Simulation summary

compound & symmetry & system & experiment & theory & result \\
\hline
B20 cobalt monogermanide & P2₁3, no. 198 & - & a = 4.631 Å (cubic B20 (FeSi type), powder, earlier published value); CoGe (Ni3Sn4 type, C2/m): density = 8.24 g/cm³ (pycnometric) & GGA-PBEsol & crystallographic density Dx 9.166 g/cm³; nearest-neighbor distance averaged over all atoms 2.361 Å; length of lattice vector a 4.568 Å; shortest interatomic distance involving Co 2.361 Å \\
AlGa₃O₆ & Cm, no. 8 & +2% biaxial strain parallel to (010), zero out-of-plane strain & Al0.5Ga1.5O3 (alloy, monoclinic beta, C2/m): band gap = 5.15 eV (film, XPS energy loss onset) & GGA-PBE & calculated direct gap Eg,dir 2.383 eV \\
β-silicon nitride & P6₃/m, no. 176 & +0.75% (112̄0) biaxial strain & Si3N4 (amorphous): electron mass = 0.5 m_e (film, approximate value) & GGA-PBEsol & CBM effective mass 0.50 mₑ \\
Y₂PtZn & P4/mmm, no. 123 & - & - & PW91 & N(E) within ~0.2 eV of EF 0.596 states/eV per atom; average vF 4.568 10⁵ m/s \\